First-principles data

Within HSE06, CaLa₂Ru [P4/mmm] is found to have a lowest ω_opt(Γ) (< 0 if imaginary) of 51.02 cm^-1.
La₆InPb₃ [Pmm2] was studied in PET-MAD-S 1.6 (machine-learned potential) (remark: without LO-TO splitting), where its highest Γ-point phonon frequency equals 132 cm^-1.
Sc₂AsSe [C2/m] was studied in SG4, where its volume per atom equals 19.7 A^3/atom.
ordered CdS₀.₂Te₀.₈ [I4̄] was studied in LDA, where its formation energy from the elements equals -0.42 eV per atom.
Within r2SCAN+D3(BJ)+SOC, K₅CuSbAs [R3m] is found to have a hole effective mass mh* harmonically averaged over directions of 1.179 m_e.
Within HSE06, Y₂Fe₂CSi₂ [C2/m] (at 6 GPa) is found to have a lowest ω_opt(Γ) (< 0 if imaginary) of 164.3 cm^-1.
Within evGW0@r2SCAN, GaSeH [P1] is found to have a calculated direct band gap of 3.119 eV.
Within DSH, ZnSiN₂ (zinc silicon nitride) [R3m] (at 5 GPa) is found to have a calculated direct band gap of 2.444 eV.
Within rVV10, HfSnPtSe6 [R3] (-2.4% biaxial strain in the (0001) plane) is found to have a volume per atom of 25.0 A^3/atom.
Ca₂TlIO₆ [R3] was studied in RS-DDH, where its calculated direct band gap equals 4.593 eV.
Within PBEsol, MgHfPtZn [F-43m] is found to have a D(E) averaged from about 0.2 eV below to about 0.2 eV above EF of 0.450 states/eV per atom and a Fermi-surface average of vF of 4.300 10⁵ m/s.
Within MS1, Cs₂NaCdF₆ [Fm3̄m] (+2.4% biaxial strain in the (001) plane) is found to have a volume per atom of 19.0 A^3/atom.
Within PBEsol, SrZn₂Al₂ [P4/mmm] is found to have a lowest ω_opt(Γ) (< 0 if imaginary) of 132.4 cm^-1, an e-ph resistivity at 300 K (I ∥ ab) of 10.05 μΩ·cm, a 300 K lattice-scattering resistivity along c of 14.74 μΩ·cm, a dimensionless electron–phonon coupling λel-ph of 0.314 and an electron mean free path at 300 K of 12.78 nm.
tetragonal scheelite lutetium orthoniobate was studied in PBEsol, where its formation energy from the elements equals -3.20 eV per atom.
MgScNiCu [F-43m] was studied in SCAN, where its volume per atom equals 15.2 A^3/atom.
Within sX-LDA, CsRbSe [P4/nmm] (on the lattice of CsKSe) is found to have a calculated direct band gap of 2.621 eV.
Within r2SCAN, Au₃CoNi₂O₆ [C2/m] (remark: not the ground state; doubtful: the cell and its end members may not have kept one structure) is found to have an E_mix (ref. AuCoO₂ and AuNiO₂, both R3̄m) of -2.248 meV atom⁻¹.
NaHgSbTe₄ [I4̄] was studied in evGW0@r2SCAN, where its calculated energy gap equals 1.83 eV.
ScCN₂F [Cmcm] was studied in PBEsol (remark: without LO-TO splitting), where its highest Γ-point phonon frequency equals 2102 cm^-1.
Within r2SCAN, Ba2TiTaO6 [Fm-3m] is found to have an a-axis length of 8.108 Å, a crystallographic density Dx of 7.471 g/cm^3 and a ⟨dNN⟩ of 2.191 Å.
Within PBEsol, ordered Ba₀.₅Sr₀.₅Ni₂ [Immm] (remark: without LO-TO splitting) is found to have a highest Γ-point phonon frequency of 282 cm^-1.
Within WC, IrGe2 [I4/mcm] is found to have a D(E) averaged from about 0.2 eV below to about 0.2 eV above EF of 0.356 states/eV per atom.
V₃Ru [Pm3̄n] was studied in WC (remark: doubtful: the average over energy may be far from the value at the Fermi level itself, and can even change the other way), where its D(E) averaged from about 0.2 eV below to about 0.2 eV above EF equals 0.827 states/eV per atom.
Within r2SCAN+D4, BiSb₃SeTe₅ [Cm] is found to have a volume per atom of 32.8 A^3/atom.
Within rVV10, Sr2SnPbBr8 [C2/m] is found to have a formation energy from the elements of -1.76 eV per atom.
Within MACE-MPA-0 (machine-learned potential), Ti₃Pb [P6₃/mmc] is found to have a formation energy from the elements of -0.07 eV per atom.
Within PBEsol, Na₃ScCl₆ [R3̄] is found to have a static dielectric constant ε0 of 7.3.
Within EV93, Li2YScSe4 [P2/m] is found to have a relative permittivity εr (electronic contribution, averaged over directions) of 6.888 and a n∞ (orientational average) of 2.624.
Pb₃SnSTe₃ [R3m] (-1% uniaxial strain along [0001]) was studied in r2SCAN, where its lowest ω_opt(Γ) (< 0 if imaginary) equals -26.55 cm^-1.
Within BEEF-vdW, W₂IrRh [Cmmm] is found to have a D(E) averaged from about 0.2 eV below to about 0.2 eV above EF of 0.493 states/eV per atom, a direction-averaged ωp of 7.037 eV and a ρ0λ averaged over transport directions of 8.023 10⁻¹⁶ Ω m².
cinnabar-type mercury monoxide (+1.5% biaxial strain in the (11-20) plane) was studied in HSE06+D3(BJ), where its volume per atom equals 16.6 A^3/atom. In experiments on unstrained HgO (Imm2), the volume is 16.13 Å³/atom (diffraction).
Within B1WC, ordered In₀.₇₅Al₀.₂₅Bi [P4̄m2] (remark: doubtful: the run may have ended in a false, metastable or unconverged electronic or spin state) is found to have a calculated energy gap of 0.41 eV.